- ordered Sc0.5Ga0.5N [R-3m, rhombohedral], under biaxial strain of +1% in the (0001) plane: PBEsol theoretical band gap 1.4 eV
- LiC [Immm, orthorhombic]: r2SCAN theoretical band gap 3.7 eV
- zinc-blende Si0.5Ge0.5, under biaxial strain of -0.5% in the (001) plane: r2SCAN theoretical band gap 0.7 eV [measured: Si0.5Ge0.5 (alloy, amorphous): optical gap = 1.45 eV (film, hydrogenated a-Si,Ge:H, about 50 at.% Ge, glow discharge, Tauc plot)]
- ZrSiC2 [R3m]: GW (G0W0 from PBEsol) theoretical band gap 1.4 eV
- diamond (carbon): GW (G0W0 from PBE) theoretical band gap 5.5 eV [measured: band gap = 5.45 eV (diamond, undoped)]
- Ga3P2Sb [I-4m2, tetragonal]: HSE06@PBE theoretical band gap 1.2 eV [measured: Ga3P2Sb (alloy, F-43m): band gap = 1.65 eV (film)]
- rock-salt calcium selenide [Fm-3m, cubic], biaxially strained by +2% in the (001) plane, cell otherwise fixed: HSE06@PBE theoretical band gap 3.2 eV [measured: unstrained CaSe (Fm-3m): band gap = 3.85 eV]
- titanium orthosilicate (TiSiO4) [F-43m, cubic]: r2SCAN theoretical band gap 4.6 eV
- magnesium cyanamide (MgCN2) [R-3m, rhombohedral], under biaxial strain of +2.4% in the (0001) plane: HSE06@PBE theoretical band gap 5.3 eV
- LaBi3 [Pm-3m]: LDA theoretical band gap 0.0 eV
- B2 cobalt aluminide [Pm-3m, cubic], under biaxial strain of -1.5% in the (001) plane: rVV10 theoretical band gap 0.0 eV [measured: unstrained CoAl (Pm-3m): band gap = 0 eV (metallic, no gap)]
- CrB-type nickel monoboride, under biaxial strain of -0.8% in the (100) plane: WC theoretical band gap 0.0 eV [measured: unstrained NiB (Cmcm): band gap = 0 eV (metallic, no gap)]
- zinc-blende boron nitride, biaxially strained by +2% in the (111) plane, cell otherwise fixed: HSE06@PBE theoretical band gap 5.8 eV [measured: unstrained BN (cubic, F-43m): band gap = 6.5 eV (300 K)]
- zinc-blende boron arsenide, under biaxial strain of -3% in the (001) plane: GW (G0W0 from PBE) theoretical band gap 1.4 eV [measured: unstrained BAs (zincblende, F-43m): band gap = 1.82 eV]
- TaC2 [P6/mmm, hexagonal]: WC theoretical band gap 0.0 eV
- KLi2Sb [Fm-3m, cubic]: PBE0@PBE theoretical band gap 2.7 eV
- ordered Cs0.25Na0.75Cl [Pm-3m, cubic]: PBEsol theoretical band gap 3.6 eV
- potassium lutetium sulfide (KLuS2) [R-3m, rhombohedral]: HSE06@PBE theoretical band gap 3.3 eV [measured: optical gap = 4.03 eV (at room temperature, by photoluminescence excitation, on Eu-doped single-crystalline platelets)]
- ordered Ge0.75Si0.25 [P3m1, trigonal]: GFN1-xTB (tight binding) theoretical band gap 0.2 eV
- CuBr [P63mc], on the lattice of CuCl: TPSS theoretical band gap 1.1 eV [measured: unstrained CuBr (cubic, F-43m): band gap = 2.94 eV (300 K, direct)]
- B2SbP [P-4m2, tetragonal]: GW (G0W0 from PBE) theoretical band gap 1.1 eV
- Mg3PbS4 [Pm-3m]: PBEsol theoretical band gap 0.0 eV
- cadmium indium sulfide (CdIn2S4) [Fd-3m, cubic]: PBEsol theoretical band gap 1.2 eV [measured: band gap = 2.3 eV (thiospinel, powder, UV-vis/NIR diffuse reflectance)]
- β-MoB2 [R-3m]: rev-vdW-DF2 theoretical band gap 0.0 eV [measured: MoB2 (phase not stated): band gap = 0 eV (a metal, no gap)]
- sodium telluride (Na2Te) [Fm-3m, cubic]: HSE06@PBE theoretical band gap 2.8 eV
- calcium cyanamide (CaCN2) [R-3m, rhombohedral], at a pressure of 2 GPa: HSE06@PBE theoretical band gap 4.9 eV
- ordered Ta0.5Nb0.5P [Pc, monoclinic]: PBEsol theoretical band gap 0.0 eV
- sellaite (magnesium fluoride): GW (G0W0 from LDA) theoretical band gap 11.7 eV [measured: band gap = 12.2 eV]
- InAuAgSn [P3m1, trigonal]: PBE theoretical band gap 0.0 eV
- W2CSi [Pmm2]: r2SCAN theoretical band gap 0.0 eV
- B3N2P [I-4m2, tetragonal]: HSE06@PBE theoretical band gap 2.2 eV
- vacancy-ordered double perovskite cesium hexachlorostannate: SCAN theoretical band gap 3.2 eV [measured: optical gap = 4.89 eV (powder, diffuse reflectance)]